ZrCu2Au in No. 225 by DFT-PBEsol => bulk modulus 167 GPa
Hf2NbMoN4 in No. 187 by PET-OMAD-S (machine-learned potential) => bulk modulus 275 GPa
Fe2PtNi in I4/mmm by MACE-MPA-0 (machine-learned potential) => bulk modulus 186 GPa
lead metasilicate in No. 221 by DFT-r2SCAN => bulk modulus 236 GPa; vs observed: PbSiO3 (P2/c): bulk modulus 52 GPa (synchrotron X-ray diffraction in a diamond anvil cell with helium)
rock-salt HfN in Fm-3m by PET-OMat-S (machine-learned potential) => bulk modulus 255 GPa; vs observed: bulk modulus 260 GPa
SnBrI in P3m1 by optB88-vdW => bulk modulus 16 GPa
PdAg3Sn4 in No. 10 by PET-OMAD-S (machine-learned potential) => bulk modulus 75 GPa
ordered GaSb0.75P0.25 in No. 215 by DFT-PBEsol => bulk modulus 57 GPa
AuAg2Pd3 in Amm2 by PET-OMat-S (machine-learned potential) => bulk modulus 132 GPa
MgAl2S2Se2 in I41md by PET-OMAD-S (machine-learned potential) => bulk modulus 73 GPa
CoVSi2 in P4/mmm by PET-OMat-S (machine-learned potential) => bulk modulus 181 GPa
ordered Ga0.5Al0.5As0.5Sb0.5 in No. 156 by DFT (LDA) => bulk modulus 64 GPa
zirconium silicate in No. 65 by DFT-PBEsol => bulk modulus 248 GPa; vs observed: ZrSiO4 (phase not stated): bulk modulus 228 GPa
In2GaP3 in No. 9 by SevenNet-0 (machine-learned potential) => bulk modulus 62 GPa
Zn4SSeTe2 in Pm by SevenNet-0 (machine-learned potential) => bulk modulus 49 GPa
Cu2ZnSiO4 in No. 164 by MACE-MPA-0 (machine-learned potential) => bulk modulus 134 GPa
ordered Mg0.4Zn0.6Se in No. 160 by MACE-MPA-0 (machine-learned potential) => bulk modulus 52 GPa
Mg4CuS5 in No. 139 by SevenNet-0 (machine-learned potential) => bulk modulus 69 GPa
wurtzite cadmium telluride by revPBE+D3 => bulk modulus 39 GPa; vs observed: CdTe (F-43m): bulk modulus 42.4 GPa
InAlO3 in R3c by DFT-PBE => bulk modulus 168 GPa
ordered InGa0.5Al0.5S3 in No. 187 by DFT-PBE => bulk modulus 74 GPa
ordered Hf0.5Zr0.5Mo2N3 in No. 149 by DFT-PBEsol => bulk modulus 332 GPa
CaF2-type nickel disilicide by revPBE => bulk modulus 145 GPa
half-Heusler LiZnAs in F-43m by MACE-MPA-0 (machine-learned potential) => bulk modulus 60 GPa
AgCd2AlTe4 in No. 1 by MACE-MPA-0 (machine-learned potential) => bulk modulus 34 GPa
Cs2AgAsCl6 in No. 123 by PET-MAD-S 1.6 (machine-learned potential) => bulk modulus 27 GPa
CsBiO3 in No. 221, on the lattice of RbBiO3 by PET-OMat-S (machine-learned potential) => bulk modulus 102 GPa
HfPtSi in No. 216 by PET-OMAD-S+D3(BJ) (machine-learned potential) => bulk modulus 194 GPa
SnSi5C6 in No. 8 by DFT-PBE => bulk modulus 194 GPa
IrSi in P213 by PET-MAD-S 1.6 (machine-learned potential) => bulk modulus 213 GPa
CsGaF4 in No. 119 by DFT (LDA) => bulk modulus 34 GPa
Al4P2AsSb in P-42m by DFT-PBEsol => bulk modulus 73 GPa